Simulation summary

ordered GeTe0.5S0.5 in P2_1/m, monoclinic | r2SCAN+rVV10 | E_f: -0.11 eV per atom
Br2 Ge1 Sr3 in C2/m, monoclinic, temperature: 300, mass of: Br, mass: 20.0 | Boltzmann equation in r2SCAN, with Br's mass set to 20 | directionally averaged κ_L at room temperature from the r2SCAN phonon BTE with one element's mass altered: 0.62 W/m·K | maximum directional κ_L at room temperature from the r2SCAN phonon Boltzmann transport equation with one element's mass modified: 0.76 W/m·K | κ_lat along the lowest-conductivity axis (T = 300 K, BTE, r²SCAN, mass of one atomic species changed): 0.47 W/m·K | ratio of maximum to minimum directional lattice thermal conductivity at room temperature from the Boltzmann transport equation with r2SCAN and an altered atomic mass for one element: 1.62 | r2SCAN BTE isotope-pure κ_ph at room temperature, averaged over directions, with one element assigned a different mass: 0.62 W/m·K | mean phonon Γ/ω at room temperature (r2SCAN BTE, atomic mass of one species altered): 7.70 %
LiScSiO4 in Pnma | r2SCAN, at 300 K with vibrations | mean atomic volume at room temperature (r²SCAN, lattice vibrations included): 10.85 Å3/atom [observed: volume = 10.70 Å³/atom (diffraction)]
Nb6 Pd1 Rh1(211) slab in Pm-3, cubic | DFT (r2SCAN) | E_surf: 2.52 J m⁻²
Tb2RhAl3 in P63/mmc | phonons alone in r2SCAN, at 300 K | electron λ_mfp (300 K, r2SCAN): 4.2 nm
Mg1 Se1 Te1 Zn1 in R3m, rhombohedral | derived from AMSET without the carriers' screening of phonons (r2SCAN's bands fitted to HSE06's, with spin-orbit coupling), and from the phonons' Boltzmann equation (r2SCAN+rVV10) | peak p-type ZT at 900 K with the lattice thermal conductivity scaled from 300 K: 0.153
In3 S2 Te2 in C2/m, monoclinic | r2SCAN+rVV10 | bulk modulus: 49 GPa
Lu1 N2 W1(221) slab in P-1, triclinic | r2SCAN+rVV10 | E_surf: 1.70 J m⁻²
Mo3 O10 Sr1 in P2_1/c, monoclinic | r2SCANh | ε(0): 25.1
Cu2ZnSiS4 in I-42m, temperature: 300 | Boltzmann equation in PET-MAD, on a structure that the potential relaxed and DFT didn't | off-diagonal share of the lattice thermal conductivity at room temperature in an MLIP-based BTE calculation: 2.82 % | fractional four-phonon scattering rate Γ_4/Γ_tot of heat-carrying phonons at room temperature from the Boltzmann transport equation (BTE) using an ML interatomic potential: 16.4 % | Λ at κ_cum/κ_L = 0.5 (MLP-based phonon BTE, 300 K): 118.4 nm | a-axis lattice thermal conductivity at room temperature (BTE, machine-learned potential): 5.26 W/m·K | lattice thermal conductivity κ_b at room temperature from BTE calculations with an ML potential: 5.26 W/m·K | lattice thermal conductivity along [001] at room temperature obtained by solving the BTE with MLIP force constants: 4.66 W/m·K
K5 P2 Sb2 in C2/m, monoclinic | DFT (r2SCAN) | D_calc: 2.67 g cm⁻³ | energy relative to competing phases: 19 meV atom⁻¹ | cohesive energy: 2.34 eV per atom | DOS at E_F: 0.22 per eV per atom
Ga2 Mg1 S2 Se2 in R-3m, rhombohedral | r2SCAN+rVV10 | largest eigenvalue of κ_lat (r2SCAN, phonon BTE, T = 300 K): 18.73 W/m·K
Ge3 Sc2 in Immm, orthorhombic | DFT (r2SCAN) | root-mean-square Fermi speed ⟨v_F²⟩^(1/2): 5.44 10⁵ m/s | ω_p (E ∥ a): 3.79 eV | Drude plasma frequency for E ∥ b: 5.77 eV | plasma frequency for light polarized along c: 3.11 eV
ordered Mg0.2Zn0.8S in P3m1, trigonal | DFT (r2SCAN) | computed direct band gap: 2.81 eV
As1 S1 Sc2 in I4_1/amd, tetragonal, spin-orbit: if heavy | DFT (r2SCAN) | line resistivity at 8 nm linewidth and 300 K (square cross-section, r2SCAN with any spin-orbit coupling correction): 30.2 uOhm cm
As25 Ga27 N2 in P1, triclinic | DFT (r2SCAN) | conduction-band density of states effective mass: 0.05 m₀ | hole density-of-states effective mass: 0.59 m₀ | minimum CB to CB+1 separation ΔE_min around the CBM: 1.08 eV | effective electron mass m_n* in the direction of lowest mass: 0.06 m₀ | electron effective mass in the heaviest direction: 0.06 m₀ | energy of the lowest opposite-spin conduction state above the conduction band minimum: 0.00 eV
La5Se4I in R-3m | DFT (r2SCAN) | E_f: -2.03 eV per atom
Ca1 Li1 Sb1 in Pnma, orthorhombic | DFT (r2SCAN) | modulus of rigidity: 29 GPa | modulus of elasticity: 70 GPa
ordered Zr0.75Ti0.25N in R-3m, rhombohedral | DFT (r2SCAN) | root-mean-square Fermi speed ⟨v_F²⟩^(1/2): 7.66 10⁵ m/s | ω_p (E ∥ a): 6.71 eV | Drude plasma frequency for E ∥ b: 6.71 eV | plasma frequency for light polarized along c: 6.94 eV
PaVO5 in Pbcm | r2SCAN+U | modulus of rigidity: 66 GPa | modulus of elasticity: 174 GPa
aluminum arsenite (AlAsO3) in Pnma, orthorhombic | hybrid DFT (HSE06) | computed direct band gap: 5.00 eV | computed SOC-corrected band gap: 4.89 eV | D_calc: 5.08 g cm⁻³ | energy relative to competing phases: 277 meV atom⁻¹
LaZnGa in P63/mmc | DFT (r2SCAN) | modulus of rigidity: 46 GPa | modulus of elasticity: 112 GPa
Ag1 Y4 Zn3 in R-3m, rhombohedral | r2SCAN+rVV10 | average volume per atom: 22.6 Å3/atom
C4 Ga1 Zr3 in Pm-3m, cubic | DFT (r2SCAN) | modulus of rigidity: 130 GPa | modulus of elasticity: 322 GPa